ZnCdTe₂ in R-3m by GGA-PBE => density of states within about 0.2 eV of the Fermi level 0.468 states/eV per atom, mean Fermi velocity 5.420 10⁵ m/s
CoMn₇ in Cmmm by GGA-PBE (remark: doubtful: it includes the strain energy of another functional's geometry) => formation energy 0.10 eV per atom
TaTiO₄ in Cmmm by r²SCAN => magnetic moment 0.13 μB per atom
Cd2SeTe in P3m1, +3% biaxial strain in the (0001) plane, other dimensions held by GGA-PBEsol => energy relative to the unstrained cell 16.21 meV/atom, mean in-plane stress, positive in tension 2.756 GPa
ZnMgPI in P3m1, biaxially strained by +0.8% in the (0001) plane by HSE => calculated band gap 1.70 eV
Zn₂AgMg in Fm-3m, at 12 GPa by DFT-LDA => calculated band gap 0.00 eV
YLa in P3m1 by MS2 (remark: doubtful) => mean Fermi velocity 2.230 10⁵ m/s
rhombohedral BiFeO3 in R3c, -3% biaxial strain in the (0001) plane by PET-OMat-S (machine-learned potential) (remark: not the ground state) => volume 12.5 Å³ per atom; vs experimental value: unstrained BiFeO3 (R3c): volume 12.46 Å³/atom (298 K, diffraction)
Pb₃SO₆, sheet by PBE0@PBE => ionization energy 7.07 eV
TaBiBa₂O₆ in Amm2 by MACE-MPA-0 (machine-learned potential) => lowest optical phonon at the zone centre (negative if imaginary) 13.78 cm⁻¹
InLiCl₄ in R-3m, at 4 GPa by GGA-PBEsol => lattice constant a 4.824 Å, lattice constant c 18.02 Å, density 3.616 g/cm³, mean distance to the nearest neighbour 2.400 Å, shortest distance from Cl to its first shell of neighbours 2.347 Å, longest distance from Cl to its first shell of neighbours 2.453 Å
rock-salt NaBr in Fm-3m by GGA-PBE => lattice constant a 6.031 Å, density 3.116 g/cm³, mean distance to the nearest neighbour 3.015 Å; vs experimental value: a = 5.97 Å (298 K), density 3.203 g/cm³ (rock salt, 298 K, X-ray density)
fcc CrH₂ by GGA-PBE (remark: not the ground state) => volume 5.8 Å³ per atom
SnAl₃Ni₄ in Im-3m by GGA-PBEsol => formation energy -0.50 eV per atom
In2MnPbTe4 in I-42m by GGA-PBEsol => volume 28.4 Å³ per atom
HfN in P6₃/mmc by r²SCAN => density of states within about 0.2 eV of the Fermi level 0.240 states/eV per atom
fcc Sn by SevenNet-0 (machine-learned potential) => volume 28.0 Å³ per atom; vs experimental value: Sn (I41/amd): volume 27.06 Å³/atom (298 K, diffraction)
GeSi₃O₈ in P321 by SevenNet-0+D3(BJ) (machine-learned potential) => energy relative to the P3 order -3.916 meV/atom
TaCrO₄ in I4₁md, biaxially strained by +2.4% in the (110) plane by HSE => largest spin moment on one atom 2.902 μB
ZrSi₃O₈ in Cmmm by GGA-PBEsol (remark: doubtful; without LO-TO splitting) => highest zone-center phonon 897 cm⁻¹
AlGa₂N₃ in Immm, under uniaxial strain of -2% in the [100] direction by DFT-LDA => calculated band gap 1.03 eV; vs experimental value: AlGa2N3 (alloy, P63mc): band gap 4.09 eV (film, photoluminescence peak)
In₂O₃ in R3m by PBE+D3 => energy relative to the R-3c structure 71.24 meV/atom
Mn2FeCo in Pmm2 by MACE-MPA-0 (machine-learned potential) => bulk modulus 206 GPa
Hg₃S₂Se in C2 by DFT-LDA => electron effective mass 0.96 electron masses